Simulation summary

formula	symmetry	theory	result	observed
WZ InP	-	r2SCAN	phononic thermal conductivity κ$_{ph}$ parallel to the crystallographic a axis at 300 K from the BTE at the r2SCAN level 62.48 W/mK; lattice thermal conductivity along the b axis at 300 K (BTE, r2SCAN) 62.48 W/mK; c-axis κ$_{lat}$ at 300 K from first-principles Boltzmann transport (r²SCAN) 63.66 W/mK; Λ at κ$_{cum}$/κ$_L$ = 0.5 (r2SCAN phonon BTE, 300 K) 604.9 nm; isotopically pure average lattice thermal conductivity at 300 K (r2SCAN, BTE) 63.29 W/mK; Γ$_{4ph}$/Γ$_{total}$ of heat-carrying phonons at 300 K (r2SCAN, BTE) 31.5 %	InP (cubic, F-43m): thermal conductivity = 70 W/(m K)
InS$_3$Sc	R$\bar{3}$	r2SCAN+rVV10	phononic thermal conductivity κ$_{ph}$ parallel to the crystallographic a axis at 300 K from the BTE at the r2SCAN level 3.12 W/mK; lattice thermal conductivity along the b axis at 300 K (BTE, r2SCAN) 3.12 W/mK; c-axis κ$_{lat}$ at 300 K from first-principles Boltzmann transport (r²SCAN) 3.63 W/mK; Λ at κ$_{cum}$/κ$_L$ = 0.5 (r2SCAN phonon BTE, 300 K) 68.6 nm; isotopically pure average lattice thermal conductivity at 300 K (r2SCAN, BTE) 3.30 W/mK; Γ$_{4ph}$/Γ$_{total}$ of heat-carrying phonons at 300 K (r2SCAN, BTE) 6.4 %	-
CdZnSeS	R3m	r2SCAN	phononic thermal conductivity κ$_{ph}$ parallel to the crystallographic a axis at 300 K from the BTE at the r2SCAN level 10.66 W/mK; lattice thermal conductivity along the b axis at 300 K (BTE, r2SCAN) 10.66 W/mK; c-axis κ$_{lat}$ at 300 K from first-principles Boltzmann transport (r²SCAN) 9.57 W/mK; Λ at κ$_{cum}$/κ$_L$ = 0.5 (r2SCAN phonon BTE, 300 K) 95.8 nm; isotopically pure average lattice thermal conductivity at 300 K (r2SCAN, BTE) 10.71 W/mK; Γ$_{4ph}$/Γ$_{total}$ of heat-carrying phonons at 300 K (r2SCAN, BTE) 20.2 %	-
2H-Se$_2$W	P6$_3$/mmc	r2SCAN+rVV10	phononic thermal conductivity κ$_{ph}$ parallel to the crystallographic a axis at 300 K from the BTE at the r2SCAN level 57.66 W/mK; lattice thermal conductivity along the b axis at 300 K (BTE, r2SCAN) 57.66 W/mK; c-axis κ$_{lat}$ at 300 K from first-principles Boltzmann transport (r²SCAN) 2.74 W/mK; Λ at κ$_{cum}$/κ$_L$ = 0.5 (r2SCAN phonon BTE, 300 K) 152.3 nm; isotopically pure average lattice thermal conductivity at 300 K (r2SCAN, BTE) 42.36 W/mK; Γ$_{4ph}$/Γ$_{total}$ of heat-carrying phonons at 300 K (r2SCAN, BTE) 2.0 %	thermal conductivity = 40 W/(m K) (in the basal plane, 295 K, time-domain thermoreflectance), thermal conductivity = 2.45 W/(m K) (along c, 295 K, time-domain thermoreflectance)
Sc2O3	R-3c	r2SCAN	phononic thermal conductivity κ$_{ph}$ parallel to the crystallographic a axis at 300 K from the BTE at the r2SCAN level 15.52 W/mK; lattice thermal conductivity along the b axis at 300 K (BTE, r2SCAN) 15.52 W/mK; c-axis κ$_{lat}$ at 300 K from first-principles Boltzmann transport (r²SCAN) 15.52 W/mK; Λ at κ$_{cum}$/κ$_L$ = 0.5 (r2SCAN phonon BTE, 300 K) 50.8 nm; isotopically pure average lattice thermal conductivity at 300 K (r2SCAN, BTE) 15.53 W/mK; Γ$_{4ph}$/Γ$_{total}$ of heat-carrying phonons at 300 K (r2SCAN, BTE) 3.5 %	Sc2O3 (Ia-3): thermal conductivity = 16.5 W/(m K) (undoped), thermal conductivity = 17 W/(m K) (polycrystal, 300 K)
LiSbO3	R3c	r2SCAN	phononic thermal conductivity κ$_{ph}$ parallel to the crystallographic a axis at 300 K from the BTE at the r2SCAN level 15.62 W/mK; lattice thermal conductivity along the b axis at 300 K (BTE, r2SCAN) 15.62 W/mK; c-axis κ$_{lat}$ at 300 K from first-principles Boltzmann transport (r²SCAN) 22.45 W/mK; Λ at κ$_{cum}$/κ$_L$ = 0.5 (r2SCAN phonon BTE, 300 K) 50.8 nm; isotopically pure average lattice thermal conductivity at 300 K (r2SCAN, BTE) 18.11 W/mK; Γ$_{4ph}$/Γ$_{total}$ of heat-carrying phonons at 300 K (r2SCAN, BTE) 8.0 %	-
AgGaSeS	Cc	r2SCAN+rVV10	phononic thermal conductivity κ$_{ph}$ parallel to the crystallographic a axis at 300 K from the BTE at the r2SCAN level 0.63 W/mK; lattice thermal conductivity along the b axis at 300 K (BTE, r2SCAN) 0.56 W/mK; c-axis κ$_{lat}$ at 300 K from first-principles Boltzmann transport (r²SCAN) 0.69 W/mK; Λ at κ$_{cum}$/κ$_L$ = 0.5 (r2SCAN phonon BTE, 300 K) 3.4 nm; isotopically pure average lattice thermal conductivity at 300 K (r2SCAN, BTE) 0.62 W/mK; Γ$_{4ph}$/Γ$_{total}$ of heat-carrying phonons at 300 K (r2SCAN, BTE) 31.6 %	-
Ca$_2$Se$_4$Sn	Cmmm	r2SCAN+rVV10	phononic thermal conductivity κ$_{ph}$ parallel to the crystallographic a axis at 300 K from the BTE at the r2SCAN level 3.25 W/mK; lattice thermal conductivity along the b axis at 300 K (BTE, r2SCAN) 3.07 W/mK; c-axis κ$_{lat}$ at 300 K from first-principles Boltzmann transport (r²SCAN) 6.41 W/mK; Λ at κ$_{cum}$/κ$_L$ = 0.5 (r2SCAN phonon BTE, 300 K) 17.9 nm; isotopically pure average lattice thermal conductivity at 300 K (r2SCAN, BTE) 4.33 W/mK; Γ$_{4ph}$/Γ$_{total}$ of heat-carrying phonons at 300 K (r2SCAN, BTE) 7.4 %	-
AlGaInSb$_3$	Imm2	r2SCAN+rVV10	phononic thermal conductivity κ$_{ph}$ parallel to the crystallographic a axis at 300 K from the BTE at the r2SCAN level 16.78 W/mK; lattice thermal conductivity along the b axis at 300 K (BTE, r2SCAN) 17.10 W/mK; c-axis κ$_{lat}$ at 300 K from first-principles Boltzmann transport (r²SCAN) 10.39 W/mK; Λ at κ$_{cum}$/κ$_L$ = 0.5 (r2SCAN phonon BTE, 300 K) 243.9 nm; isotopically pure average lattice thermal conductivity at 300 K (r2SCAN, BTE) 14.90 W/mK; Γ$_{4ph}$/Γ$_{total}$ of heat-carrying phonons at 300 K (r2SCAN, BTE) 18.2 %	-
zircon-type HfO$_4$Si	-	r2SCAN	phononic thermal conductivity κ$_{ph}$ parallel to the crystallographic a axis at 300 K from the BTE at the r2SCAN level 19.34 W/mK; lattice thermal conductivity along the b axis at 300 K (BTE, r2SCAN) 19.34 W/mK; c-axis κ$_{lat}$ at 300 K from first-principles Boltzmann transport (r²SCAN) 22.25 W/mK; Λ at κ$_{cum}$/κ$_L$ = 0.5 (r2SCAN phonon BTE, 300 K) 88.9 nm; isotopically pure average lattice thermal conductivity at 300 K (r2SCAN, BTE) 20.45 W/mK; Γ$_{4ph}$/Γ$_{total}$ of heat-carrying phonons at 300 K (r2SCAN, BTE) 3.2 %	thermal conductivity = 13.3 W/(m K) (polycrystal, 97.6% dense, 303 K, laser flash and hot disk), thermal conductivity = 11 W/(m K) (polycrystal, 295 K)
GeIn$_2$Se	I$\bar{4}$2d	r2SCAN	phononic thermal conductivity κ$_{ph}$ parallel to the crystallographic a axis at 300 K from the BTE at the r2SCAN level 6.16 W/mK; lattice thermal conductivity along the b axis at 300 K (BTE, r2SCAN) 6.16 W/mK; c-axis κ$_{lat}$ at 300 K from first-principles Boltzmann transport (r²SCAN) 5.99 W/mK; Λ at κ$_{cum}$/κ$_L$ = 0.5 (r2SCAN phonon BTE, 300 K) 110.2 nm; isotopically pure average lattice thermal conductivity at 300 K (r2SCAN, BTE) 6.16 W/mK; Γ$_{4ph}$/Γ$_{total}$ of heat-carrying phonons (r2SCAN, 300 K) 17.3 %	-
In$_2$O$_4$Sr	Fd$\bar{3}$m	r2SCAN	phononic thermal conductivity κ$_{ph}$ parallel to the crystallographic a axis at 300 K from the BTE at the r2SCAN level 9.71 W/mK; lattice thermal conductivity along the b axis at 300 K (BTE, r2SCAN) 9.71 W/mK; c-axis κ$_{lat}$ at 300 K from first-principles Boltzmann transport (r²SCAN) 9.71 W/mK; Λ at κ$_{cum}$/κ$_L$ = 0.5 (r2SCAN phonon BTE, 300 K) 83.7 nm; isotopically pure average lattice thermal conductivity at 300 K (r2SCAN, BTE) 9.73 W/mK; Γ$_{4ph}$/Γ$_{total}$ of heat-carrying phonons at 300 K (r2SCAN, BTE) 3.4 %	-